DFT results

crystal  symmetry  theory  modulus of elasticity in shear (isotropic) [GPa]  polycrystalline elastic modulus E [GPa]  isotropic Poisson ratio ν  stiffness matrix element C11 [GPa]  stiffness matrix element C12 [GPa]  stiffness matrix element C13 [GPa]  experiment
rutile-type zinc fluoride  -  B3LYP  37.8  101  0.338  122  86.9  85.3  shear modulus = 39.4 GPa, Poisson's ratio = 0.334 (rutile, 296 K, Hill average from single-crystal elastic constants, ultrasonic pulse), C11 = 125.5 GPa, C12 = 91.8 GPa, C13 = 83 GPa
Eu3Fe5O12  Ia-3d  DFT (LDA)  61.0  160  0.307  222  96.4  96.4  shear modulus = 74.5 GPa (garnet, 298 K, Hill average of single-crystal stiffnesses), Young's modulus = 192.6 GPa (garnet, 298 K, Hill average of single-crystal stiffnesses), Poisson's ratio = 0.293 (garnet, 298 K, Hill average of single-crystal stiffnesses), C11 = 251 GPa (garnet), C12 = 107 GPa (garnet)
lithium fluoride  -  AM05  48.7  118  0.208  114  43.5  43.5  shear modulus = 45 GPa, Young's modulus = 91 GPa, Poisson's ratio = 0.226 (rock salt, 297 K, adiabatic, Hill average from single-crystal constants, resonance), C11 = 112 GPa (cubic, single crystal, 298 K), C12 = 42 GPa (rock-salt, single crystal, 293 K)
aluminum antimonide  -  OFR2  30.9  78.4  0.269  85.2  42.2  42.2  shear modulus = 31.9 GPa, Young's modulus = 83 GPa (polycrystal, 298 K), Poisson's ratio = 0.33 (zincblende), C11 = 87.69 GPa (zinc blende, 300 K), C12 = 44.3 GPa (cubic ZnS structure)
C54-titanium disilicide  -  revPBE+D3  133  315  0.185  378  28.9  88.9  shear modulus = 115 GPa, Young's modulus = 244 GPa (polycrystal, nanoindentation at 50 mN), Poisson's ratio = 0.24
gamma'-molybdenum monocarbide  -  vdW-DF2  102  272  0.338  431  134  256  MoC (phase not stated): Poisson's ratio = 0.2038 (298 K, sample density 7.60 g/cm3, not fully dense)
CaWO4  I41/a  vdW-DF2  36.2  93.8  0.294  136  53.3  47.5  shear modulus = 37.23 GPa (tetragonal, 293 K, Hill average of single-crystal elastic constants), Young's modulus = 96 GPa, Poisson's ratio = 0.299 (tetragonal, 293 K, Hill average of single-crystal elastic constants), C11 = 143 GPa (single crystal, 293 K), C12 = 62.6 GPa (tetragonal, single crystal, 298 K), C13 = 56.2 GPa (at 300 K)
cubic CsPbCl3  Pm-3m  hybrid DFT (HSE06)  9.86  25.9  0.311  51.8  8.3  8.3  shear modulus = 5.67 GPa (cubic perovskite, single crystal, 323 K, isotropic Hill average from single-crystal elastic constants, ultrasonic pulse), Poisson's ratio = 0.373 (cubic perovskite, 323 K, Hill average of single-crystal constants, pulse ultrasonic elastic constants)